Calculated properties

Formula & Symmetry & Case & Method & Result & observed \\
\hline
Mg4GeSnO8 & #10 & at the lattice parameters of Mg4HfSnO8 & r²SCAN & effective mass of electrons 0.31 m_e & - \\
Mg2Cd3ZnTe6 & #21 & +1% strain along [100], no Poisson relaxation & HSE06@PBE & calculated energy gap 1.94 eV & - \\
Na3BiO4 & #65 & ε_biax = -2.4% in the (001) plane & HSE06@PBE & calculated direct gap Eg,dir 2.537 eV & unstrained Na3BiO4 (monoclinic, P2/c): band gap 2.61 eV (powder) \\
CuZn5O6 & #156 & - & MACE-MPA-0 (machine-learned potential) & G_Hill 33.58 GPa; VRH Young's modulus 92.71 GPa; elastic constant C11 181.9 GPa; elastic constant C12 115.0 GPa; elastic constant C13 95.49 GPa; elastic constant C33 187.3 GPa & - \\